HSE06 with spin-orbit coupling gives MoNaCsO4 (space group Cc) an Eg (HSE06+SOC) of 6.35 eV, a VBM spin splitting (HSE06) of 0.000 meV, a VBM Rashba splitting coefficient calculated with HSE06 of 0.01 eV Å, a CBM spin splitting (HSE06) of 1 meV, a HSE06 Rashba coefficient αR at the CBM of 0.01 eV Å and a HSE06 VBM valley splitting of 0.000 meV.
r2SCAN+rVV10 gives Na3Al3Sb4 (space group I-43d) a volume of 25 Å³/atom.
r2SCAN gives Ba2ScSbO6 (space group Fm-3m) an electronic contribution to the dielectric constant from r2SCAN of 4.20.
r2SCAN predicts that AlNi3 (space group Fm-3m) has a volume of 11 Å³/atom.
r2SCAN predicts that SnHgNi3S2 (space group R-3m) has a shear modulus of elasticity of 37 GPa and an elastic modulus of 98 GPa.
r2SCAN+U predicts that IrNiBa2O6 (space group C2/m) has a ρ of 7.54 g/cm^3.
r2SCAN+rVV10 gives BiXeBr3 (space group Fd-3m) a volume of 44 Å³/atom.
r2SCAN+rVV10 predicts that BOF (space group P42/m) has a theoretical minimum direct band gap of 9.71 eV.
r2SCAN+U gives FePO4 (space group P-1) a magnetic moment of 0.0 μ_B/atom.
PBE gives cubic ReO3 an E_compound − E_competing phases of -126 meV atom⁻¹ and an energy of cohesion of 5.97 eV per atom.
r2SCAN predicts that CuFe3Sb2O8 (space group R-3m) has a ρ of 5.55 g/cm^3 and an energy of cohesion of 4.64 eV per atom.
PBE predicts that TaSr3As3O (space group R3m) has a volume of 26 Å³/atom. In experiments on TaSr3As3O (Pnma), the volume is 27.70 Å³/atom (293 K, diffraction).
r2SCAN gives Hg2Ti2C (space group P63/mmc) a ρ of 10.15 g/cm^3, an energy of cohesion of 4.11 eV per atom and a DOS(EF) of 0.335 per eV per atom.
r2SCAN predicts that NaNpO5B (space group P63/mmc) has a volume of 12 Å³/atom.
HSE06+D3 gives BiTeCl (space group P63mc) a theoretical band-gap energy of 1.7 eV. Experiment gives it a band gap of 0.7 eV (polar hexagonal layered, optical spectroscopy).
r2SCAN gives AgLi3O2 (space group Ibam) a magnetic moment of 0.0 μ_B/atom.
r2SCAN+rVV10 gives Zr2IBr3 (space group P3m1) a ρ of 5.77 g/cm^3, an E_compound − E_competing phases of 28 meV atom⁻¹ and an energy of cohesion of 4.35 eV per atom.
r2SCAN+U predicts that V2NaCl6 (space group R3) has a ρ of 2.77 g/cm^3 and an E_compound − E_competing phases of 78 meV atom⁻¹.
r2SCAN gives Ca2EuSbN (space group P4/mmm) a shear modulus of elasticity of 50 GPa and an elastic modulus of 117 GPa.
AFQMC on cohesion (against r2SCAN) predicts that AlAsO4 (space group C2221) has a change in cohesive energy on going from DFT to auxiliary-field QMC of 0.03 eV per atom.
r2SCAN predicts that β-CrHgO4 has a ρ of 5.85 g/cm^3, an E_compound − E_competing phases of -38 meV atom⁻¹ and an energy of cohesion of 3.87 eV per atom. Measurements on CrHgO4 (monoclinic) find a density of 6.06 g/cm³ (298 K).
r2SCAN+rVV10 predicts that PdNa2O2 (space group C2/m) has a magnetic moment of 0.0 μ_B/atom.
HSE06 gives Zn2SiSe4 (space group I-42m) a magnetic moment of 0.0 μ_B/atom.
r2SCAN+rVV10 gives Ni2GeF8 (space group C2/m) a volume of 13 Å³/atom.